Simulation summary

Crystal & Space group & Case & measured & Method & Remark & Result \\
\hline
tantalum mononitride (TaN) & No. 189 & (101̄0) surface plane, 15.0 Å film & - & optB88-vdW & doubtful: it includes the strain energy of another functional's geometry & surface energy 3.7 J/m2 \\
Zn₅Ca & No. 191 & Al substituting for Zn (6-fold site), 6.67% Al & - & DFT-PBEsol & - & lattice constant a 5.297 Å; lattice constant c 4.168 Å; mean distance from the doped site to its 6 nearest neighbours 2.607 Å; change in volume per atom 0.688 % \\
VWS4 & P-6m2 & neutral W vacancy, 24-atom cell, from the pure elements & - & PBE+D3(BJ) & - & formation energy 6.4 eV \\
AlGaN₂(010) slab & No. 8 & 7.9 Å film & - & DFT-PBE & - & mean distance to the nearest neighbour 1.873 Å; distance between the film's outermost nuclei 6.439 Å; shortest distance between two atoms 1.796 Å \\
W4Ge3Si5 & Amm2 & neutral W vacancy (next to 1 Ge and 9 Si), 24-atom cell, from the pure elements & - & BLYP & doubtful: it includes the strain energy of another functional's geometry & formation energy 2.0 eV \\
GeSi₃(010) slab & No. 26 & 6.7 Å film, hydrogen-capped & - & DFT-r2SCAN & - & calculated band gap 1.3 eV \\
TiZrHf₂Sr₄O₁₂ & No. 83 & - & - & DFT-PBE & doubtful: it includes the strain energy of another functional's geometry & formation energy -3.2 eV/atom \\
Sn₂Ge₂C & No. 8 & - & - & DFT-PBE & - & volume 23 Å³/atom \\
InGaAs2 & P3m1 & neutral Ga vacancy, 36-atom cell & - & DFT-PBE & - & mean outward shift of the defect site's first shell of neighbours -0.190 Å; largest shift of a host atom 0.586 Å \\
manganese phosphorus triselenide (MnPSe₃) & - & two-dimensional (2D) nanosheet & - & PW91 & not the ground state & density of states within about 0.4 eV of the Fermi level 0.211 states/eV per atom; spin polarisation near the Fermi level 22.23 %; largest spin moment on one atom 4.171 μB \\
Mg5ZnO6 & Cmmm & - & - & DFT-HSE06 & - & calculated band gap 4.7 eV \\
Zr₃O & No. 182 & - & - & DFT-r2SCAN & - & formation energy -1.5 eV/atom \\
Ga₃In₉La₂ & No. 8 & - & - & DFT-PBEsol & - & formation energy -0.3 eV/atom \\
Al₈P₃As₅ & No. 8 & neutral As-on-P antisite (site 2 of 3), 32-atom cell, from the pure elements & - & MACE-MPA-0 (machine-learned potential) & - & formation energy 0.2 eV \\
Hf₂SSeTe₂ & No. 6 & - & - & rev-vdW-DF2 & doubtful: it includes the strain energy of another functional's geometry & formation energy -1.2 eV/atom \\
Ni₃Hf(0001) slab & No. 166 & 6.3 Å film & - & r2SCAN+rVV10 & - & surface energy 2.7 J/m2 \\
α-quartz SiO2 & P3121 & - & SiO2 (P42/mnm): optical gap 8.75 eV (single crystal, 290 K, optical absorption threshold) & HSE06@PBE & - & calculated smallest direct gap 7.733 eV \\
HgCd₄Te₅(100) slab & No. 44 & 9.2 Å film & - & DFT-PBEsol & - & mean distance to the nearest neighbour 2.772 Å; distance between the film's outermost nuclei 7.438 Å; shortest distance between two atoms 2.762 Å \\
Al₃Ga₃AsSb₅ & No. 1 & neutral As-on-Ga antisite (next to 1 As and 3 Sb), 24-atom cell, from the pure elements & - & PET-OMat-S (machine-learned potential) & - & formation energy 1.3 eV \\
WNbTaS₆ & No. 8 & - & - & PBE+D3(BJ) & - & volume 18 Å³/atom \\
LaCeCl6 & P-6 & - & - & SCAN & - & largest spin moment on one atom 0.980 μB \\
orthorhombic ruthenium diboride & - & neutral interstitial O atom, 24-atom cell, B-rich & - & LAK & doubtful: it includes the strain energy of another functional's geometry & formation energy 1.3 eV \\
alpha-cristobalite-like CO2 & P41212 & (100) surface, 8.1 Å film & - & DFT (LDA) & - & electron affinity 3.9 eV \\
BiSb₅Se₂Te₇ & No. 8 & two-dimensional (2D) nanosheet, 1 layer & - & DFT (LDA) & - & hole mass (harmonic mean over directions) 0.383 m_e \\